Relaxed structures from a DFT study of interstitial Mn in Si2ON2 (Cmc21)

They can include metastable forms and reference structures, such as a clean host or a free molecule. Learned potentials proposed many of the starting structures, and made any amorphous part.

A periodic cell (MnN32O16Si32, charge -1, net moment 2 μB), relaxed in DD-RSH-CAM with forces of up to 0.10 eV/Å left:
81
Lattice="8.8846 -5.5009 0 -8.8846 -5.5009 0 0 -5.5009 -9.712" pbc="T T T"
Si -2.909 -7.433 -9.702
Si 2.9 -7.433 -9.702
O -4.407 -12.681 -9.452
O 4.399 -12.681 -9.452
O -0.004 -9.91 -9.521
O -0.004 -15.381 -9.385
N -2.454 -14.454 -8.959
N 2.446 -14.454 -8.959
N -1.947 -11.691 -8.961
N 1.938 -11.691 -8.961
N -6.86 -11.677 -8.918
N 6.851 -11.677 -8.919
N -2.479 -8.934 -8.945
N 2.47 -8.933 -8.946
Si -1.586 -11.828 -7.291
Si 1.577 -11.828 -7.29
Si -6.025 -9.086 -7.305
Si -2.874 -9.078 -7.291
Si 2.865 -9.077 -7.292
Si 6.016 -9.086 -7.305
Si -1.586 -6.326 -7.285
Si 1.577 -6.327 -7.285
O -4.45 -9.341 -7.079
O 4.441 -9.341 -7.079
O -0.004 -6.572 -7.079
O -0.005 -12.105 -7.021
N -2.478 -13.094 -6.539
N 2.469 -13.094 -6.538
N -6.903 -10.337 -6.51
N -1.995 -10.335 -6.546
N 1.986 -10.335 -6.546
N 6.894 -10.337 -6.509
N -2.451 -7.594 -6.512
N 2.443 -7.594 -6.511
Si -1.581 -10.2 -4.876
Si 1.572 -10.2 -4.876
Si -5.991 -7.423 -4.873
Si 5.982 -7.423 -4.873
Si -1.595 -4.677 -4.854
Si 1.587 -4.677 -4.854
O -0.004 -9.896 -4.768
Si -2.84 -7.452 -4.849
Si 2.832 -7.451 -4.849
O -4.416 -7.171 -4.659
O 4.407 -7.17 -4.659
O -0.004 -4.297 -4.667
N -1.947 -11.708 -4.168
N 1.939 -11.708 -4.168
Mn -0.004 -12.79 -4.066
N -6.404 -8.925 -4.099
N -2.444 -8.942 -4.09
N 2.436 -8.942 -4.09
N 6.395 -8.925 -4.099
N -1.948 -6.181 -4.092
N 1.939 -6.181 -4.092
Si -2.831 -9.134 -2.421
Si 2.822 -9.133 -2.421
Si -1.585 -6.325 -2.415
Si 1.576 -6.324 -2.415
Si -2.894 -3.548 -2.416
Si 2.886 -3.548 -2.416
O -4.422 -9.375 -2.254
O 4.413 -9.373 -2.254
Si -7.573 -6.458 -2.288
Si 7.565 -6.458 -2.288
O -0.005 -6.564 -2.205
N -1.923 -10.367 -1.671
N 1.914 -10.368 -1.671
N -2.458 -7.603 -1.669
N 2.449 -7.603 -1.669
N -2.008 -4.831 -1.664
N 1.998 -4.831 -1.665
N -6.348 -7.571 -1.637
N 6.34 -7.571 -1.637
O -0.004 -1.087 -1.226
Si -2.843 -7.459 -0.002
Si 2.834 -7.458 -0.002
Si -7.346 -4.72 -0.011
Si -1.582 -4.676 -0.008
Si 1.573 -4.676 -0.008
Si 7.338 -4.72 -0.011

A periodic cell (MnN32O16Si32, charge -1, net moment 4 μB), relaxed in DD-RSH-CAM:
81
Lattice="8.8846 -5.5009 0 -8.8846 -5.5009 0 0 -5.5009 -9.712" pbc="T T T"
Si -2.899 -7.434 -9.699
Si 2.891 -7.434 -9.699
O -4.414 -12.685 -9.483
O 4.406 -12.685 -9.484
O -0.004 -9.918 -9.535
O -0.004 -15.333 -9.348
N -2.467 -14.458 -8.97
N 2.458 -14.458 -8.97
N -1.953 -11.694 -8.965
N 1.945 -11.694 -8.965
N -6.847 -11.668 -8.913
N 6.839 -11.667 -8.913
N -2.474 -8.933 -8.948
N 2.466 -8.933 -8.948
Si -1.584 -11.832 -7.294
Si 1.575 -11.833 -7.294
Si -6.011 -9.083 -7.316
Si -2.859 -9.076 -7.294
Si 2.85 -9.077 -7.293
Si 6.002 -9.083 -7.316
Si -1.587 -6.318 -7.286
Si 1.578 -6.318 -7.286
O -4.437 -9.344 -7.086
O 4.427 -9.344 -7.086
O -0.005 -6.553 -7.083
O -0.005 -12.13 -7.028
N -2.494 -13.092 -6.552
N 2.484 -13.092 -6.551
N -1.961 -10.323 -6.562
N 1.953 -10.324 -6.562
N -6.896 -10.328 -6.511
N 6.887 -10.328 -6.51
N -2.442 -7.591 -6.516
N 2.432 -7.592 -6.515
Si -1.587 -10.218 -4.881
Si 1.579 -10.218 -4.881
Si -2.828 -7.454 -4.855
Si 2.819 -7.454 -4.854
Si -5.981 -7.402 -4.882
Si 5.972 -7.402 -4.883
Si -1.604 -4.67 -4.859
Si 1.595 -4.671 -4.859
O -0.004 -9.963 -4.693
O -4.401 -7.191 -4.667
O 4.392 -7.192 -4.667
O -0.004 -4.273 -4.666
N -2.004 -11.688 -4.187
N 1.995 -11.688 -4.186
N -6.431 -8.901 -4.089
N -2.426 -8.938 -4.097
N 2.417 -8.938 -4.098
N 6.423 -8.901 -4.089
N -1.944 -6.174 -4.098
N 1.935 -6.174 -4.098
Mn -0.004 -12.97 -4.034
Si -2.817 -9.135 -2.433
Si 2.808 -9.135 -2.433
Si -1.585 -6.324 -2.42
Si 1.576 -6.324 -2.419
Si -2.901 -3.548 -2.416
Si 2.892 -3.549 -2.416
O -4.414 -9.362 -2.259
O 4.405 -9.359 -2.259
O -0.005 -6.556 -2.213
Si -7.619 -6.473 -2.227
Si 7.611 -6.472 -2.226
N -1.9 -10.365 -1.68
N 1.893 -10.366 -1.68
N -2.448 -7.606 -1.675
N 2.439 -7.606 -1.674
N -2.01 -4.831 -1.669
N 2.001 -4.832 -1.669
N -6.386 -7.588 -1.627
N 6.378 -7.588 -1.627
O -0.004 -0.994 -1.079
Si -2.847 -7.461 -0.01
Si 2.838 -7.462 -0.01
Si -7.361 -4.72 -0.01
Si -1.584 -4.68 -0.009
Si 1.575 -4.68 -0.009
Si 7.353 -4.72 -0.01

A periodic cell (MnN32O16Si32, charge -2, net moment 3 μB), relaxed in DD-RSH-CAM with forces of up to 0.21 eV/Å left:
81
Lattice="8.8846 -5.5009 0 -8.8846 -5.5009 0 0 -5.5009 -9.712" pbc="T T T"
O 0.001 -15.304 -9.619
O -4.464 -12.669 -9.529
O 4.466 -12.669 -9.53
O 0.002 -9.968 -9.537
N -2.47 -14.424 -8.953
N 2.472 -14.424 -8.954
N -6.962 -11.675 -8.993
N 6.964 -11.675 -8.994
N -2.005 -11.675 -8.946
N 2.008 -11.675 -8.945
N -2.458 -8.921 -8.949
N 2.461 -8.921 -8.949
O 0 -7.523 -7.517
Si -1.262 -6.435 -7.359
Si 1.262 -6.435 -7.358
Si -1.588 -11.812 -7.291
Si 1.592 -11.812 -7.291
Si -6.021 -9.099 -7.276
Si 6.023 -9.099 -7.276
Si -2.848 -9.025 -7.277
Si 2.849 -9.024 -7.277
O 0.002 -12.089 -7.123
O -4.434 -9.322 -7.077
O 4.436 -9.318 -7.074
Mn 0.001 -4.388 -6.798
N -2.457 -13.079 -6.533
N 2.462 -13.078 -6.533
N -6.971 -10.325 -6.538
N -1.985 -10.321 -6.527
N 1.988 -10.32 -6.528
N 6.973 -10.327 -6.539
N -2.429 -7.533 -6.54
N 2.429 -7.533 -6.54
Si -1.583 -10.168 -4.868
Si 1.586 -10.168 -4.868
Si -6.017 -7.452 -4.864
Si 6.02 -7.452 -4.865
Si -2.83 -7.372 -4.892
Si 2.832 -7.372 -4.891
O 0.002 -9.946 -4.667
O -4.432 -7.185 -4.681
O 4.436 -7.183 -4.683
Si -1.249 -4.622 -4.74
Si 1.252 -4.622 -4.74
N -2.006 -11.658 -4.105
N 2.009 -11.658 -4.104
N -6.48 -8.912 -4.103
N -2.442 -8.893 -4.111
N 2.445 -8.893 -4.112
N 6.482 -8.913 -4.103
N -1.933 -6.157 -4.096
N 1.936 -6.158 -4.096
O 0.002 -4.529 -3.602
Si -2.876 -9.04 -2.459
Si 2.879 -9.04 -2.46
Si -2.835 -3.569 -2.46
Si 2.837 -3.569 -2.46
Si -7.295 -6.306 -2.446
Si -1.54 -6.304 -2.439
Si 1.542 -6.304 -2.439
Si 7.298 -6.306 -2.447
O 0.001 -12.024 -2.262
O -4.456 -9.3 -2.282
O 4.458 -9.301 -2.281
O 0.001 -6.685 -2.102
N -2.016 -10.317 -1.686
N 2.018 -10.316 -1.687
N -6.442 -7.579 -1.673
N -2.473 -7.562 -1.674
N 2.475 -7.562 -1.674
N 6.444 -7.579 -1.674
N -2.022 -4.842 -1.641
N 2.025 -4.842 -1.642
Si -2.884 -7.43 -0.015
Si 2.886 -7.43 -0.015
Si -7.303 -4.677 -0.027
Si -1.585 -4.684 -0.003
Si 1.588 -4.684 -0.003
Si 7.305 -4.677 -0.027
Si -2.829 -1.92 -0.007
Si 2.832 -1.919 -0.006

A periodic cell (MnN32O16Si32, charge -2, net moment 5 μB), relaxed in DD-RSH-CAM:
81
Lattice="8.8846 -5.5009 0 -8.8846 -5.5009 0 0 -5.5009 -9.712" pbc="T T T"
Si -2.809 -7.417 -9.71
Si 2.811 -7.415 -9.708
O 0.001 -15.29 -9.488
O -4.481 -12.666 -9.526
O 4.484 -12.667 -9.526
O 0.002 -10 -9.541
N -6.98 -11.671 -8.976
N 6.982 -11.671 -8.978
N -2.433 -8.92 -8.954
N 2.436 -8.919 -8.954
N -2.495 -14.427 -8.945
N 2.496 -14.426 -8.944
N -2.014 -11.68 -8.947
N 2.018 -11.679 -8.946
O -0.001 -7.569 -7.566
Si -1.594 -11.833 -7.296
Si 1.598 -11.833 -7.295
Si -5.963 -9.122 -7.262
Si 5.966 -9.124 -7.263
Si -2.792 -9.022 -7.279
Si 2.794 -9.02 -7.278
Si -1.218 -6.426 -7.329
Si 1.216 -6.426 -7.327
O 0.002 -12.187 -7.143
O -4.374 -9.297 -7.084
O 4.376 -9.293 -7.079
Mn 0.001 -4.028 -7.011
N -2.467 -13.092 -6.531
N 2.473 -13.089 -6.53
N -6.904 -10.327 -6.537
N -1.946 -10.335 -6.528
N 1.948 -10.334 -6.528
N 6.906 -10.332 -6.54
N -2.391 -7.54 -6.529
N 2.391 -7.539 -6.528
Si -1.579 -10.175 -4.859
Si 1.582 -10.175 -4.859
Si -6.011 -7.459 -4.861
Si 6.014 -7.46 -4.862
Si -2.823 -7.379 -4.895
Si 2.826 -7.378 -4.895
Si -1.253 -4.635 -4.779
Si 1.258 -4.635 -4.778
O -4.426 -7.185 -4.679
O 4.429 -7.184 -4.682
O 0.002 -9.951 -4.64
N -2.009 -11.666 -4.1
N 2.012 -11.665 -4.099
N -6.487 -8.917 -4.106
N -2.445 -8.901 -4.11
N 2.448 -8.901 -4.11
N 6.489 -8.919 -4.107
N -1.921 -6.163 -4.105
N 1.925 -6.163 -4.104
O 0.003 -4.528 -3.627
Si -2.877 -9.041 -2.458
Si 2.879 -9.041 -2.457
Si -2.83 -3.569 -2.463
Si 2.833 -3.568 -2.462
Si -7.297 -6.304 -2.441
Si -1.537 -6.306 -2.444
Si 1.54 -6.306 -2.443
Si 7.299 -6.305 -2.441
O 0.001 -12.014 -2.251
O -4.457 -9.302 -2.282
O 4.46 -9.303 -2.282
O 0.001 -6.691 -2.1
N -1.997 -10.307 -1.675
N 1.999 -10.307 -1.674
N -6.448 -7.578 -1.669
N -2.48 -7.56 -1.673
N 2.482 -7.56 -1.672
N 6.45 -7.579 -1.671
N -2.019 -4.844 -1.648
N 2.023 -4.844 -1.647
Si -2.902 -7.432 -0.013
Si 2.904 -7.432 -0.013
Si -7.289 -4.675 -0.007
Si -1.584 -4.693 -0.009
Si 1.587 -4.692 -0.008
Si 7.291 -4.676 -0.008

A periodic cell (MnN32O16Si32, net moment 5 μB), relaxed in DD-RSH-CAM with forces of up to 0.12 eV/Å left:
81
Lattice="8.8846 -5.5009 0 -8.8846 -5.5009 0 0 -5.5009 -9.712" pbc="T T T"
O -0.01 -15.248 -9.576
O -0.009 -9.923 -9.555
O -4.484 -12.649 -9.519
O 4.465 -12.649 -9.519
Mn -0.008 -12.983 -9.282
N -2.449 -14.405 -8.966
N 2.428 -14.403 -8.965
N -6.958 -11.676 -8.973
N -1.909 -11.723 -9.013
N 1.892 -11.722 -9.014
N 6.939 -11.677 -8.972
N -2.471 -8.94 -8.971
N 2.451 -8.939 -8.97
Si -2.853 -9.108 -7.298
Si 2.832 -9.108 -7.297
Si -6.031 -9.046 -7.286
Si 6.011 -9.047 -7.287
Si -1.587 -6.324 -7.291
Si 1.567 -6.324 -7.292
Si -1.261 -11.902 -7.158
Si 1.24 -11.902 -7.159
O -4.45 -9.319 -7.121
O 4.429 -9.317 -7.12
O -0.01 -6.565 -7.091
N -1.923 -10.34 -6.567
N 1.902 -10.341 -6.567
N -2.416 -13.082 -6.536
N 2.397 -13.081 -6.537
N -6.902 -10.332 -6.54
N 6.881 -10.333 -6.54
N -2.463 -7.592 -6.548
N 2.442 -7.59 -6.548
O -0.011 -11.922 -6.026
Si -1.539 -10.187 -4.891
Si 1.519 -10.186 -4.891
Si -6.045 -7.42 -4.891
Si -2.88 -7.447 -4.887
Si 2.861 -7.448 -4.888
Si 6.025 -7.421 -4.89
Si -1.589 -4.68 -4.879
Si 1.57 -4.679 -4.878
O -4.458 -7.179 -4.705
O 4.438 -7.18 -4.706
O -0.01 -4.441 -4.675
O -0.01 -9.784 -4.536
N -2.021 -11.654 -4.095
N 2.001 -11.653 -4.095
N -6.441 -8.918 -4.11
N -2.482 -8.937 -4.125
N 2.462 -8.936 -4.125
N 6.422 -8.919 -4.11
N -1.986 -6.184 -4.111
N 1.967 -6.184 -4.112
Si -2.885 -9.076 -2.472
Si 2.865 -9.076 -2.471
Si -7.316 -6.315 -2.459
Si -1.598 -6.322 -2.451
Si 1.579 -6.321 -2.452
Si 7.295 -6.315 -2.459
Si -2.868 -3.565 -2.457
Si 2.848 -3.564 -2.457
O -0.01 -12.054 -2.241
O -4.46 -9.321 -2.244
O 4.44 -9.322 -2.244
O -0.01 -6.621 -2.14
N -2.007 -10.329 -1.68
N 1.986 -10.329 -1.68
N -6.451 -7.581 -1.679
N -2.471 -7.59 -1.676
N 2.451 -7.589 -1.677
N 6.431 -7.582 -1.679
N -1.991 -4.829 -1.693
N 1.97 -4.828 -1.694
Si -2.918 -7.409 -0.018
Si 2.899 -7.409 -0.019
Si -7.294 -4.684 -0.033
Si -1.59 -4.691 -0.026
Si 1.572 -4.69 -0.026
Si 7.274 -4.685 -0.033
Si -2.844 -1.942 -0.02
Si 2.825 -1.941 -0.02

A periodic cell (MnN32O16Si32, charge -5, net moment 2 μB), relaxed in DD-RSH-CAM with forces of up to 0.31 eV/Å left:
81
Lattice="8.8846 -5.5009 0 -8.8846 -5.5009 0 0 -5.5009 -9.712" pbc="T T T"
Si 7.266 -10.211 -9.7
Si -2.854 -7.491 -9.702
O -0.017 -15.493 -9.555
Si -2.883 -12.955 -9.612
O -4.499 -12.769 -9.522
O 4.441 -12.743 -9.516
Mn -0.134 -11.804 -9.212
N 2.443 -14.455 -8.996
N -6.909 -11.707 -8.977
N 1.974 -11.674 -8.983
N 2.418 -8.99 -8.965
N 6.887 -11.707 -8.947
N 6.366 -9.01 -8.921
N -2.352 -8.927 -8.942
N -2.136 -11.769 -8.735
Si 1.136 -11.856 -7.272
Si 2.829 -9.17 -7.328
Si -2.827 -9.147 -7.32
Si 6.028 -9.091 -7.252
Si -6.042 -9.05 -7.328
Si -1.599 -6.364 -7.276
Si 1.584 -6.363 -7.316
Si -1.317 -11.881 -7.18
O -4.451 -9.326 -7.18
O 4.427 -9.364 -7.071
O 0.002 -6.613 -7.118
N 2.331 -13.109 -6.575
N -6.875 -10.369 -6.569
N 2.464 -7.628 -6.558
N -2.387 -13.153 -6.472
N -1.99 -10.353 -6.465
N 1.918 -10.361 -6.528
N 6.926 -10.355 -6.549
N -2.471 -7.636 -6.545
O -0.041 -11.999 -6.032
Si 1.514 -10.23 -4.886
Si -6.088 -7.459 -4.945
Si 2.915 -7.497 -4.909
Si -2.879 -7.426 -4.863
Si 1.597 -4.726 -4.902
Si -1.58 -10.195 -4.833
Si 6.097 -7.493 -4.85
O -4.505 -7.287 -4.777
Si -1.593 -4.799 -4.839
O 4.493 -7.303 -4.698
O 0.021 -4.541 -4.733
O -0.017 -9.845 -4.518
N -2.125 -6.174 -4.17
N 2.151 -6.175 -4.155
N 2.006 -11.688 -4.088
N 2.466 -8.968 -4.122
N -6.468 -8.937 -4.126
N -2.483 -8.937 -4.075
N 6.523 -8.947 -4.064
N -2.045 -11.671 -4.044
O 0.078 -6.715 -2.744
Si 2.904 -9.099 -2.463
Si 1.627 -6.345 -2.51
Si 2.841 -3.599 -2.464
Si -2.856 -9.008 -2.409
Si -7.312 -6.339 -2.45
Si 7.269 -6.329 -2.411
Si -2.785 -3.667 -2.422
O -0.016 -12.017 -2.268
O 4.48 -9.386 -2.281
O -4.452 -9.297 -2.261
N 2.002 -10.349 -1.682
N -6.437 -7.6 -1.694
N 2.506 -7.604 -1.706
N 6.412 -7.61 -1.661
N 1.978 -4.863 -1.734
N -2.033 -10.342 -1.645
N -2.433 -7.598 -1.565
Si -1.1 -6.407 -1.635
N -1.873 -4.815 -1.617
O 0.134 -3.337 -0.479
Si 1.256 -4.589 -0.086
Si -1.101 -4.381 -0.079
Si 2.832 -7.41 -0.009
Si -7.314 -4.711 -0.027
Si 2.818 -2.017 -0.014

A periodic cell (MnN32O16Si32, charge -2, net moment 5 μB), relaxed in HSE06 with forces of up to 0.14 eV/Å left:
81
Lattice="8.8846 -5.5009 0 -8.8846 -5.5009 0 0 -5.5009 -9.712" pbc="T T T"
Si -2.811 -7.407 -9.71
Si 2.813 -7.405 -9.709
O 0.001 -15.227 -9.475
O -4.483 -12.596 -9.493
O 4.486 -12.597 -9.493
O 0.002 -9.948 -9.512
N -2.537 -14.435 -8.962
N 2.538 -14.434 -8.961
N -7.011 -11.671 -8.989
N -1.987 -11.689 -8.958
N 1.991 -11.689 -8.957
N 7.012 -11.671 -8.992
N -2.461 -8.923 -8.963
N 2.464 -8.922 -8.962
O -0.001 -7.58 -7.53
Si -1.59 -11.842 -7.298
Si 1.594 -11.841 -7.298
Si -5.959 -9.125 -7.268
Si 5.961 -9.126 -7.269
Si -2.791 -9.026 -7.279
Si 2.792 -9.024 -7.279
Si -1.224 -6.42 -7.326
Si 1.221 -6.42 -7.324
O 0.002 -12.248 -7.119
O -4.37 -9.363 -7.043
O 4.373 -9.358 -7.038
Mn 0.001 -4.097 -6.995
N -2.504 -13.083 -6.547
N 2.51 -13.08 -6.546
N -6.921 -10.326 -6.542
N -1.906 -10.326 -6.541
N 1.908 -10.325 -6.541
N 6.923 -10.331 -6.545
N -2.42 -7.526 -6.54
N 2.419 -7.524 -6.539
Si -1.573 -10.167 -4.863
Si 1.576 -10.167 -4.863
Si -6.012 -7.453 -4.865
Si 6.015 -7.454 -4.866
Si -2.83 -7.371 -4.896
Si 2.833 -7.371 -4.895
Si -1.245 -4.643 -4.789
Si 1.25 -4.643 -4.788
O 0.002 -9.883 -4.591
O -4.431 -7.129 -4.642
O 4.435 -7.128 -4.645
N -1.975 -11.672 -4.114
N 1.978 -11.671 -4.112
N -6.472 -8.928 -4.123
N -2.478 -8.909 -4.127
N 2.481 -8.908 -4.127
N 6.474 -8.93 -4.124
N -1.896 -6.175 -4.114
N 1.9 -6.175 -4.112
O 0.003 -4.487 -3.614
Si -2.879 -9.047 -2.463
Si 2.881 -9.047 -2.463
Si -2.832 -3.578 -2.469
Si 2.834 -3.577 -2.467
Si -7.301 -6.313 -2.444
Si -1.538 -6.31 -2.446
Si 1.541 -6.31 -2.445
Si 7.303 -6.314 -2.445
O -4.456 -9.366 -2.256
O 4.459 -9.367 -2.256
O 0.001 -12.088 -2.222
O 0.001 -6.722 -2.087
N -1.964 -10.299 -1.69
N 1.966 -10.298 -1.69
N -6.413 -7.571 -1.682
N -2.506 -7.554 -1.686
N 2.51 -7.554 -1.686
N 6.415 -7.571 -1.684
N -2.006 -4.845 -1.651
N 2.01 -4.845 -1.651
Si -2.91 -7.423 -0.018
Si 2.912 -7.423 -0.018
Si -7.294 -4.661 -0.012
Si -1.585 -4.687 -0.009
Si 1.588 -4.686 -0.008
Si 7.295 -4.662 -0.013

A periodic cell (MnN32O16Si32, charge -4, net moment 3 μB), relaxed in HSE06 with forces of up to 0.20 eV/Å left:
81
Lattice="8.8846 -5.5009 0 -8.8846 -5.5009 0 0 -5.5009 -9.712" pbc="T T T"
O 0.001 -15.206 -9.693
Si -1.592 -10.183 -9.708
Si 1.595 -10.183 -9.708
O -4.487 -12.598 -9.517
O 4.49 -12.598 -9.518
O 0.002 -9.973 -9.524
N -2.536 -14.427 -8.994
N 2.538 -14.427 -8.994
N -7.013 -11.663 -9.015
N 7.016 -11.664 -9.017
N -2.454 -8.909 -8.96
N 2.457 -8.908 -8.96
N -2.008 -11.679 -8.949
N 2.011 -11.679 -8.948
O -0.001 -7.56 -7.654
Si -1.594 -11.837 -7.292
Si 1.598 -11.837 -7.292
Si -6 -9.138 -7.296
Si 6.003 -9.138 -7.296
Si -2.804 -9.005 -7.277
Si 2.806 -9.004 -7.276
Si -1.196 -6.38 -7.317
Si 1.196 -6.38 -7.316
O 0.002 -12.099 -7.115
O -4.387 -9.308 -7.083
O 4.389 -9.302 -7.078
N -2.497 -13.084 -6.554
N 2.502 -13.083 -6.554
N -6.838 -10.388 -6.592
N 6.84 -10.391 -6.594
Mn 0.002 -4.433 -6.586
N -1.951 -10.323 -6.537
N 1.955 -10.323 -6.537
N -2.386 -7.535 -6.528
N 2.384 -7.535 -6.527
Si -1.585 -10.165 -4.87
Si 1.589 -10.165 -4.87
Si -6.025 -7.479 -4.875
Si 6.027 -7.479 -4.876
Si -2.824 -7.358 -4.896
Si 2.827 -7.357 -4.896
Si -1.197 -4.648 -4.756
Si 1.201 -4.647 -4.756
O -4.438 -7.154 -4.664
O 4.441 -7.152 -4.667
O 0.002 -9.894 -4.617
N -1.984 -11.673 -4.124
N 1.987 -11.672 -4.123
N -6.468 -8.932 -4.1
N -2.473 -8.903 -4.121
N 2.476 -8.903 -4.122
N 6.47 -8.933 -4.101
N -1.95 -6.159 -4.074
N 1.952 -6.159 -4.073
O 0.002 -4.557 -3.466
Si -2.873 -9.038 -2.459
Si 2.875 -9.038 -2.459
Si -7.294 -6.311 -2.454
Si 7.297 -6.311 -2.455
Si -2.833 -3.575 -2.465
Si 2.835 -3.575 -2.464
Si -1.525 -6.291 -2.44
Si 1.528 -6.29 -2.44
O 0.001 -12.075 -2.252
O -4.453 -9.341 -2.245
O 4.455 -9.341 -2.245
O 0.001 -6.752 -2.043
N -1.994 -10.311 -1.706
N 1.996 -10.311 -1.706
N -6.423 -7.572 -1.684
N 6.425 -7.572 -1.686
N -2.496 -7.548 -1.685
N 2.498 -7.548 -1.685
N -2.027 -4.841 -1.628
N 2.03 -4.841 -1.628
Si -2.908 -7.423 -0.024
Si 2.911 -7.423 -0.024
Si -7.314 -4.655 -0.022
Si 7.316 -4.654 -0.023
Si -2.796 -1.889 -0.002
Si 2.799 -1.888 -0.001

A periodic cell (MnN32O16Si32, charge -3, net moment 4 μB), relaxed in HSE06:
81
Lattice="8.8846 -5.5009 0 -8.8846 -5.5009 0 0 -5.5009 -9.712" pbc="T T T"
O 0.001 -15.225 -9.662
Si 2.809 -7.397 -9.711
O -4.48 -12.603 -9.509
O 4.483 -12.604 -9.509
O 0.002 -9.956 -9.522
N -2.524 -14.43 -8.972
N 2.526 -14.429 -8.971
N -7.001 -11.666 -8.989
N -1.997 -11.68 -8.951
N 7.002 -11.667 -8.991
N -2.465 -8.917 -8.959
N 2.468 -8.916 -8.958
N 2.001 -11.68 -8.95
O -0.001 -7.607 -7.627
Si -1.589 -11.824 -7.292
Si 1.593 -11.824 -7.292
Si -5.993 -9.111 -7.277
Si 5.996 -9.112 -7.278
Si -2.811 -9.009 -7.275
Si 2.813 -9.008 -7.274
Si -1.188 -6.423 -7.322
Si 1.187 -6.423 -7.32
O 0.002 -12.13 -7.102
O -4.394 -9.335 -7.056
O 4.396 -9.33 -7.051
Mn 0.001 -4.334 -6.823
N 6.936 -10.322 -6.552
N -2.497 -13.069 -6.55
N 2.503 -13.067 -6.549
N -6.934 -10.318 -6.549
N -1.942 -10.313 -6.536
N 1.944 -10.313 -6.536
N -2.409 -7.519 -6.534
N 2.407 -7.519 -6.533
Si -1.581 -10.163 -4.867
Si 1.584 -10.162 -4.866
Si -6.028 -7.467 -4.868
Si 6.031 -7.468 -4.869
Si -2.831 -7.367 -4.89
Si 2.834 -7.367 -4.89
Si -1.19 -4.665 -4.774
Si 1.195 -4.665 -4.774
O 4.444 -7.154 -4.652
O 0.002 -9.887 -4.61
O -4.441 -7.155 -4.649
N -1.979 -11.669 -4.119
N 1.982 -11.668 -4.117
N -6.498 -8.931 -4.117
N -2.475 -8.906 -4.12
N 2.478 -8.905 -4.12
N 6.5 -8.932 -4.119
N -1.93 -6.167 -4.09
N 1.934 -6.167 -4.089
O 0.002 -4.52 -3.522
Si -2.887 -9.047 -2.46
Si 2.889 -9.047 -2.46
Si -2.817 -3.578 -2.475
Si 2.819 -3.578 -2.474
Si -7.295 -6.311 -2.449
Si -1.534 -6.307 -2.44
Si 1.537 -6.307 -2.44
Si 7.298 -6.311 -2.45
O -4.468 -9.346 -2.268
O 4.47 -9.347 -2.268
O 0.001 -12.066 -2.235
O 0.001 -6.74 -2.067
N -2.007 -10.316 -1.695
N 2.009 -10.316 -1.694
N -6.428 -7.577 -1.68
N -2.499 -7.559 -1.682
N 2.502 -7.559 -1.682
N 6.43 -7.578 -1.682
N -2.012 -4.845 -1.639
N 2.015 -4.845 -1.639
Si -2.902 -7.424 -0.018
Si 2.905 -7.424 -0.018
Si -7.305 -4.663 -0.021
Si -1.589 -4.682 -0.001
Si 1.592 -4.682 0
Si 7.307 -4.663 -0.022
Si -2.806 -1.897 0

A periodic cell (MnN32O16Si32, charge -2, net moment 1 μB), relaxed in DD-RSH-CAM with forces of up to 0.20 eV/Å left:
81
Lattice="8.8846 -5.5009 0 -8.8846 -5.5009 0 0 -5.5009 -9.712" pbc="T T T"
O 0.001 -15.311 -9.625
O -4.462 -12.67 -9.528
O 4.465 -12.671 -9.529
O 0.002 -9.97 -9.523
N -2.481 -14.43 -8.972
N 2.483 -14.43 -8.973
N -6.955 -11.674 -8.997
N -2 -11.683 -8.952
N 2.004 -11.683 -8.951
N 6.956 -11.674 -8.998
N -2.435 -8.919 -8.955
N 2.438 -8.919 -8.955
Si -1.589 -11.836 -7.296
Si 1.593 -11.836 -7.295
Si -5.981 -9.114 -7.304
Si 5.984 -9.114 -7.304
Si -2.822 -9.037 -7.287
Si 2.824 -9.035 -7.287
O -0.001 -7.24 -7.333
Si -1.395 -6.341 -7.322
Si 1.394 -6.34 -7.321
O 0.002 -12.146 -7.126
O -4.399 -9.333 -7.108
O 4.402 -9.329 -7.105
N -6.86 -10.369 -6.575
N 6.864 -10.37 -6.575
Mn 0.002 -4.14 -6.629
N -2.468 -13.103 -6.543
N 2.473 -13.103 -6.542
N -1.958 -10.333 -6.534
N 1.961 -10.333 -6.534
N -2.447 -7.546 -6.542
N 2.446 -7.546 -6.541
Si -1.581 -10.182 -4.866
Si 1.584 -10.182 -4.866
Si -6.008 -7.472 -4.866
Si 6.011 -7.472 -4.866
Si -2.839 -7.382 -4.888
Si 2.841 -7.381 -4.888
Si -1.327 -4.612 -4.764
Si 1.33 -4.613 -4.764
O 0.002 -9.947 -4.654
O -4.432 -7.167 -4.684
O 4.435 -7.165 -4.686
N -1.995 -11.682 -4.116
N 1.998 -11.682 -4.115
N -6.397 -8.937 -4.085
N -2.458 -8.91 -4.116
N 2.461 -8.91 -4.116
N 6.399 -8.937 -4.086
N -1.953 -6.161 -4.097
N 1.955 -6.162 -4.096
O 0.002 -4.491 -3.701
Si -2.862 -9.052 -2.454
Si 2.864 -9.052 -2.454
Si -7.301 -6.321 -2.454
Si -1.546 -6.304 -2.45
Si 7.303 -6.321 -2.455
Si 1.549 -6.305 -2.45
Si -2.867 -3.576 -2.441
Si 2.869 -3.575 -2.441
O 0.001 -12.062 -2.259
O -4.432 -9.321 -2.216
O 4.435 -9.321 -2.216
O 0.001 -6.664 -2.127
N -1.99 -10.326 -1.696
N 1.992 -10.326 -1.696
N -6.431 -7.579 -1.675
N -2.466 -7.567 -1.68
N 2.468 -7.567 -1.679
N 6.433 -7.579 -1.676
N -2.017 -4.843 -1.647
N 2.02 -4.844 -1.647
Si -2.884 -7.435 -0.025
Si 2.886 -7.435 -0.024
Si -7.31 -4.677 -0.033
Si -1.582 -4.692 -0.009
Si 1.585 -4.692 -0.009
Si 7.312 -4.677 -0.033
Si -2.832 -1.923 -0.011
Si 2.835 -1.922 -0.01
